Simulation summary

PdCaCl6 (R-3m, no. 166) / HLE17 / calculated E_g: 0.99 eV
AuCl3 (P21/c), +2.25% biaxial strain in the (001) plane / r²SCAN+D3(BJ) / cell length a: 6.621 angstrom / c-axis lattice parameter: 6.239 angstrom / density: 4.763 g cm⁻³ / mean distance to the closest neighbouring atom: 2.283 angstrom / shortest Cl–X distance (X in the first shell): 2.257 angstrom / first-shell Cl bond distance (max.): 2.356 angstrom [lab value: AuCl3 (P21/c): a = 6.57, b = 11.04, c = 6.44 Å (X-ray cell quoted from Acta Cryst. 11, on the paper's own axes); unstrained AuCl3 (P21/c): density = 4.67 g/cm³]
PtZr2S6 (P-3m1, no. 164) / HSE06+D3(BJ) / calculated minimum direct band gap: 1.828 eV / direction-averaged hole mass m_h (harmonic mean): 0.693 m0
Mg2RuFeO6 (R3), R3 order with 23% unlike pairs / HSEsol (remark: doubtful: the run may have ended in a false, metastable or unconverged electronic or spin state) / largest on-site spin moment: 4.168 μ_B
Pb5CoGd (P4/mmm, no. 123) / DFT-PBEsol / formation energy per atom: -0.07 eV atom⁻¹
CoTeBr (P3m1, no. 156) / DD-RSH-CAM / calculated minimum direct band gap: 2.548 eV
TaSm6O12 (R-3, no. 148) / DFT-r2SCAN / magnetic moment: 1.53 μB/atom
Ni3Ir8 (C2/m, no. 12), at 2.5 gigapascals / SOGGA11 / D(E) averaged from about 0.4 eV below to about 0.4 eV above E_F: 1.249 states/eV per atom
Y5S6 (C2/m, no. 12) / DFT-PBEsol / atomic volume: 21.9 Å3/atom
perovskite MgKF3 (Pm-3m, no. 221) / GW (G0W0@PBE) / calculated E_g: 11.41 eV
Ag2FeSnS4 (Fmm2) / DFT-r2SCAN / largest on-site spin moment: 3.288 μ_B
TiAl3-type InPd3 (I4/mmm, no. 139), biaxially strained by -1% in the (001) plane / DFT-PBEsol / D(E) averaged from about 0.2 eV below to about 0.2 eV above E_F: 0.483 states/eV per atom / Fermi-surface average of v_F: 5.574 10⁵ m/s / E_strained − E_unstrained: 1.394 meV/atom / half-trace of the in-plane stress tensor (compression negative): -1.270 GPa
RaTiF6 (R-3m) / DFT-r2SCAN / density: 5.336 g cm⁻³ / mean distance to the closest neighbouring atom: 1.999 angstrom / cell length a: 7.531 angstrom / c-axis lattice parameter: 7.373 angstrom / average Ti-site bond length (6 nearest neighbors): 1.878 angstrom
K2ScInO4 (P-6m2), +2% biaxial strain in the (0001) plane / PET-OMat-S (machine-learned potential) / E_strained − E_unstrained: 8.191 meV/atom / half-trace of the in-plane stress tensor (compression negative): 4.367 GPa
TaMnSe3 (P21/m, no. 11), at 4 gigapascals / rMS-RPBEl / magnetic moment: 0.00 μB/atom
CaNiF6 (R-3), +1.2% biaxial strain in the (11-20) plane / DFT-HSE06 / calculated E_g: 4.33 eV